Computed values

## K2S [Fm-3m]
HSEsol results
ΔE_f: -1.2 eV atom⁻¹
lab value: formation enthalpy -380.7 kJ/mol (298 K)

## zinc silicate [R3̄]
DFT-r2SCAN results
ΔE_f: -2.3 eV atom⁻¹
lab value: formation enthalpy -1636.7 kJ/mol (298 K)

## C1b MnPtSn
DFT-HSE06 results
ΔE_f: -0.6 eV atom⁻¹

## CaFe₄Sb₁₂ [Im3̄]
PBE0 results
ΔE_f: 0.0 eV atom⁻¹

## γ′-trinickel aluminide [Pm3̄m]
vdW-DF2 results
ΔE_f: -0.4 eV atom⁻¹
lab value: formation enthalpy -150.8 kJ/mol (298 K)

## orthorhombic perovskite samarium orthoferrite
RPBE results
ΔE_f: -2.2 eV atom⁻¹
lab value: formation enthalpy -1355 kJ/mol (298.15 K, solid-state electrochemical cells and DSC)

## Cl₅Hg₇InS₆ [P1̄]
DFT-PBEsol results
ΔE_f: -0.5 eV atom⁻¹

## calcium iodide [P3̄m1]
HSEsol results
ΔE_f: -1.8 eV atom⁻¹
lab value: formation enthalpy -1.843 eV/atom (single crystal, 298 K)

## stannite copper cadmium tin selenide [I4̄2m]
AM05 results
ΔE_f: -0.3 eV atom⁻¹

## MgAgAs-type hafnium nickel tin
HSEsol results
ΔE_f: -0.8 eV atom⁻¹

## B2 GaRu
DFT-HSE06 results
ΔE_f: -0.4 eV atom⁻¹
lab value: formation enthalpy -70.8 kJ/mol (powder, high-temperature direct synthesis calorimetry)

## A15 SnV₃
revPBE+D3 results
ΔE_f: -0.1 eV atom⁻¹
lab value: formation enthalpy -66.9 kJ/mol (cubic, 298 K)